Calculated properties

* Ge5SSe3Te in R3m, #160: LDA (remark: doubtful: the gap is so narrow that the bands may be inverted) conduction-band effective mass 0.41 m0
* BeAgVO4 in I-4, #82, Be_i^0 center, supercell size: 35 atoms: HSE06 (remark: doubtful) calculated largest gap near EF 2.375 eV
* HfS3 in P21/m, #11, Al_Hf center, substitution level 1/8: r2SCAN+rVV10 calculated largest gap near EF 0.884 eV, calculated energy gap between occupied and unoccupied states 0.233 eV; vs experiment: undoped HfS3 (monoclinic P2_1/m, P21/m): band gap 2.45 eV (single crystal, UV-VIS absorption)
* Al3BAs2P2 in Cm: GAM volume per atom 19.5 Å³/atom
* Ti3Nb2C4 in C2/m, #12, (0 0 1) surface plane, d_slab = 6.5 Å: r2SCAN density of states within about 0.2 eV of the Fermi energy 0.744 states/eV per atom
* InAl4BP6 in Cm, #8: MACE-MPA-0 (machine-learned potential) enthalpy of formation -0.36 eV atom⁻¹
* Hf2TiMoN2 in Amm2, #38, (0 1 0) surface plane, d_slab = 14.9 Å: HISS (remark: doubtful: it includes the strain energy of another functional's geometry) surface energy γ 2.66 J/m2
* Hf3Zr4CN6 in P1, #1, V_Hf^0 center (site 1 of 3), supercell size: 28 atoms: HSE06 density of states within about 0.4 eV of the Fermi energy 0.207 states/eV per atom
* Mn2V2O7 in P-1, #2, Vac_V^0 center, 66-atom supercell, referenced to the pure elements: r2SCAN (remark: doubtful) ΔEf 8.52 eV
* SrCaHgAs2 in Cmc21, #36, (0 1 0) surface plane, d_slab = 17.0 Å: PBEsol+D3 ionisation energy 2.39 eV
* TiCo8 in I4/mmm, #139, V_Co^0 center (next to 11 Co and 1 Ti), supercell size: 27 atoms, chemical potential limit: Ti-rich: r2SCAN+rVV10 (remark: doubtful: it includes the strain energy of another functional's geometry) ΔEf 1.76 eV
* NbAlC in P4/nmm, #129, V_C^0 center, 48-atom supercell, referenced to the pure elements: PET-OMAD-S (machine-learned potential) ΔEf 0.47 eV
* Ti3Mo5 in Im-3m, #229: LDA (VWN) density of states within about 0.4 eV of the Fermi energy 1.210 states/eV per atom
* VMo in P4/nmm, #129, (0 0 1) surface plane, d_slab = 12.2 Å: HSE06 (remark: doubtful: the cells may differ in a second way, such as a distortion that only some of them made, so their differences needn't come from the stated change) density of states within about 0.2 eV of the Fermi energy 1.028 states/eV per atom
* MnTa2S6 in C2/m, #12: HSEsol magnetic moment per atom 0.13 μB per atom
* Ru3GaAl2 in Cmmm, #65, V_Ru^0 center (next to 6 Al and 2 Ga), supercell size: 24 atoms: r2SCAN mean outward displacement of first-shell atoms from the defect site 0.015 Å, max. displacement of host atoms 0.028 Å